At the N12 level, CdZn<sub>3</sub>S<sub>3</sub>Te (space group R3m, No. 160) shows a theoretical direct band gap of 1.295 eV. According to r²SCAN, WB4 (space group Immm) (+3.38% shear strain between [100] and [010]) has a mean distance to the closest neighbouring atom of 1.873 Å, a d<sub>min</sub>(B–first shell) of 1.790 Å and a first-shell B bond distance (max.) of 1.942 Å. At the PBEsol+SOC level, MoCo<sub>7</sub> (space group P-6m2, No. 187) shows a magnetic moment of 0.85 μB/atom. According to MACE-MPA-0 (machine-learned potential), Ag<sub>2</sub>TlO<sub>4</sub> (space group I4<sub>1</sub>/a, No. 88) has an average volume per atom of 13.4 Å^3/atom. At the PBEsol level, Ag<sub>2</sub>AlGaS<sub>4</sub> (space group I-42m, No. 121) shows an average volume per atom of 20.8 Å^3/atom. At the PBEsol level, CoIr (space group P3m1, No. 156) shows a magnetic moment of 0.79 μB/atom. At the HSE06 level, wurtzite-derived Mg<sub>2</sub>PN<sub>3</sub> (uniaxially strained by +1.5% along [001]) shows a theoretical bandgap energy of 5.12 eV. Experimentally, unstrained Mg2PN3 (Cmc21) has a band gap of 5.0 eV (powder, diffuse reflectance). At the r²SCAN level, Cs<sub>2</sub>PdHgBr<sub>6</sub> (space group I4/mmm, No. 139) (remark: doubtful: two programs disagree under PBEsol) shows a power reflection coefficient at 589 nm of 18.85 % and an extinction coefficient k at 589 nm of 0.582. At the OFR2 level, PbMoF6 (space group Fm-3m) shows a magnetic moment of 0.25 μB/atom. According to PBEsol, Zr2CuAl (space group P4/mmm) has a min. optical phonon freq. at Γ (imag. as negative) of 121.9 cm^-1. At the PBEsol level, SnVF5 (space group Immm) (spins ferromagnetic) shows a ΔH<sub>f</sub> of -2.54 eV/atom. At the PBEsol level, Hf<sub>2</sub>PdN (space group Cmcm, No. 63) shows a mean density of states in a window of roughly ±0.2 eV centred on E<sub>F</sub> of 0.640 states/eV per atom, a VRH shear modulus G of 78.31 GPa, a Hill-averaged Young's modulus of 208.1 GPa, a Poisson's ratio from the Hill-averaged bulk and shear moduli of 0.329, a polycrystalline longitudinal sound velocity of 4.762 km s⁻¹ and a v<sub>t</sub> (polycrystal) of 2.406 km s⁻¹. At the PET-OMAD-S (machine-learned potential) level, Si<sub>5</sub>CSn<sub>4</sub> (space group R3m, No. 160) shows a ΔH<sub>f</sub> of 0.36 eV/atom. At the r²SCAN level, Sc<sub>5</sub>InTe<sub>4</sub> (space group I4/m, No. 87) (under 0.5 GPa) shows an average volume per atom of 25.4 Å^3/atom. According to HSE06, InGa<sub>3</sub>P<sub>2</sub>As<sub>2</sub> (space group R3m, No. 160) has a theoretical direct band gap of 1.010 eV. According to BEEF-vdW, BaIrGa<sub>2</sub> (space group Cmmm, No. 65) has a mean density of states in a window of roughly ±0.2 eV centred on E<sub>F</sub> of 0.654 states/eV per atom.